When MoS5SeW2 (space group Cm, #8) (+2% [010] uniaxial strain) is calculated with PBE, the calculated smallest direct gap is 1.272 eV. When Ag4NiPdSn2 (space group Pm, #6) (ε_biax = +3% in the (001) plane) is calculated with PBEsol, the volume is 17.0 Å³ per atom. We ran PBE on rhombohedral KNbO3 and found that its mean electron mass is 1.02 electron masses. When BrMg2Sb (space group R3m, #160) is calculated with PBE+D3(BJ) (remark: without LO-TO splitting), the top optical phonon is 297 cm⁻¹. When BiLi7O6 (space group R3, #146) (same cell size and shape as Li7TaO6) is calculated with HSEsol, the calculated smallest direct gap is 3.858 eV. We ran PBE on Ga-I (ε_biax = +1.2% in the (100) plane) and found that its longest distance from Ga to its first shell of neighbours is 2.816 Å and its strain normal to the (100) plane is -1.329 %. When GaO3Sc (space group C2/m, #12) is calculated with PBE, the volume is 12.2 Å³ per atom. When TaSiC2 (space group P63mc) is calculated with PBE, the lattice constant a is 3.212 Å, the lattice constant c is 11.13 Å, the density is 7.782 g/cm³ and the mean distance to the nearest neighbour is 1.969 Å. When GeSi2 (space group P3m1, #156) (ε_biax = -1.6% in the (11-20) plane) is calculated with GW (G0W0@PBE), the calculated band gap is 0.74 eV. When B1 InN (at 10 GPa) is calculated with revTPSS, the calculated band gap is 0.16 eV. As measured, InN (P63mc) at ambient pressure has a band gap of 0.7 eV (approximate). We ran LDA on AgGaSSe (space group Pm, #6) (remark: doubtful: it includes the strain energy of another functional's geometry) and found that its energy of formation is -0.33 eV per atom. When epsilon-InSe (space group P-6m2) (+1% biaxial strain in the (0001) plane) is calculated with PBEsol+D3 (remark: doubtful: the gap is so narrow that the bands may be crossed or inverted), the calculated band gap is 0.06 eV. Measurements on unstrained InSe (P-6m2) find a band gap of 1.31 eV (4 K, near-band-edge photoluminescence peak). We ran PBEsol on Cu2Sc (space group I4/mmm, #139) (remark: without LO-TO splitting) and found that its top optical phonon is 266 cm⁻¹. When CdMnTe2 (space group P3m1, #156) is calculated with r2SCAN+rVV10 (remark: not the ground state), the mean electron mass is 0.10 electron masses. When SiO2 (space group P6222) (+1% biaxial strain in the (0001) plane) is calculated with PET-OMat-S (machine-learned potential) (remark: without LO-TO splitting), the top optical phonon is 1155 cm⁻¹. As measured, unstrained SiO2 (P42/mnm) has a highest zone-centre phonon of 966.2 cm⁻¹ (Raman). When Al2CdSe4 (space group Fd-3m, #227) is calculated with PBEsol, the energy of formation is -0.77 eV per atom.